Simulation summary

Calculations on Pb7GeO8 (Cm) with HSE06@PBE yield a calculated smallest direct gap of 1.983 eV.
With PBE+D3(BJ), we obtain for CdZn4Se5 (I-4m2) (-3% uniaxial strain along [001]) a calculated smallest direct gap of 0.911 eV. As measured, Cd0.2Zn0.8Se (alloy, zincblende, F-43m) has a band gap of 2.37 eV (film, 300 K, spectroscopic ellipsometry).
With HSE06@PBE, we obtain for InGaAlN3 (Cm) a calculated smallest direct gap of 2.347 eV.
Calculations on Al2PAs (P-4m2) ([110] axis strained uniaxially by -1%) with HSE06@PBE yield a calculated smallest direct gap of 2.103 eV.
With PBE0, we obtain for Cu3In2AlO6 (C2/m) a calculated smallest direct gap of 2.731 eV.
Calculations on In6As5Sb (P3m1) (-1.5% (11-20) biaxial strain) with PBE0 (remark: doubtful: the step to a band edge, which was taken from another method's bands, may not hold here) yield a calculated smallest direct gap of 0.465 eV.
With PW91, we obtain for c-BP (+1.6% (001) biaxial strain) a calculated smallest direct gap of 3.161 eV. Experiment gives BP (F-43m) a smallest direct gap of 4.25 eV (film, photo- and electroreflectance).
Calculations on 4H-ZnS (P63mc (form 2) before relaxation) with HSE06@PBE yield a calculated smallest direct gap of 3.184 eV. In experiments on it, the band gap is 3.85 eV (4H).
With GW (G0W0@PBE), we obtain for Sb2SSeTe (R3m) (+0.75% (0001) biaxial strain) a calculated smallest direct gap of 0.590 eV.
Calculations on PbGe3Te4 (Pm) with HSE06@PBE yield a calculated smallest direct gap of 0.905 eV.
With TPSS, we obtain for HfCs2Br3I3 (R3m) a calculated smallest direct gap of 2.685 eV.
Calculations on GaAs with PBE+D3(BJ) yield a calculated smallest direct gap of 0.393 eV. Experimentally, GaAs (F-43m) has a band gap of 1.43 eV (bulk).
Calculations on AlGaSb2 (P-4m2) with WC yield a calculated smallest direct gap of 0.263 eV.
Calculations on AlInP2 (Cm) with HSE06@PBE yield a calculated smallest direct gap of 2.410 eV. In the lab, In0.5Al0.5P (zincblende random alloy, F-43m) shows a smallest direct gap of 2.6 eV (film, low-temperature optical absorption).
With GGA-PBEsol, we obtain for 2H delafossite GaCuO2 (+3% equibiaxial strain in (0001), other strain components zero) a calculated smallest direct gap of 1.328 eV. In the lab, unstrained GaCuO2 (Pna21) shows a band gap of 1.47 eV (powder, diffuse reflectance absorption edge).
With GGA-PBE, we obtain for CdGa2O4 (Cc) (on the lattice of PbGa2O4) a calculated smallest direct gap of 1.172 eV. In the lab, unstrained CdGa2O4 (Fd-3m) shows a band gap of 3.5 eV (powder, diffuse reflectance).
With GW (G0W0@LDA), we obtain for tetragonal TiPbO3 a calculated smallest direct gap of 3.753 eV.
With GGA-PBEsol, we obtain for Ga3YN4 (P-43m) a calculated smallest direct gap of 1.863 eV.
With GGA-PBE, we obtain for SiGe (Cm) ([100] axis strained uniaxially by -1.5%) (remark: doubtful: the gap is so narrow that the bands may be crossed or inverted) a calculated smallest direct gap of 0.131 eV.
With GGA-PBEsol, we obtain for HgF2 (Fm-3m) (remark: doubtful) a calculated smallest direct gap of 0.690 eV.
With B3LYP, we obtain for Si2GeO6 (C2) (+0.8% (001) biaxial strain) a calculated smallest direct gap of 7.212 eV.
Calculations on hexagonal La2O3 (P-3m1) (-0.8% biaxial strain in the (0001) plane) with GGA-PBEsol yield a calculated smallest direct gap of 3.858 eV. Experiment gives La2O3 (C-form, Ia-3) an optical gap of 5.6 eV (film, onset of strong absorption, UV absorption edge).
With HSE03, we obtain for Sn4S5Se3 (P3m1) (+1% biaxial strain in the (0001) plane) a calculated smallest direct gap of 1.239 eV. Experiment gives unstrained SnS1.25Se0.75 (alloy, P-3m1) an optical gap of 1.71 eV (300 K, piezoreflectance).
Calculations on Zr2HfPb3O9 (Cmmm) with GGA-PBE yield a calculated smallest direct gap of 2.453 eV.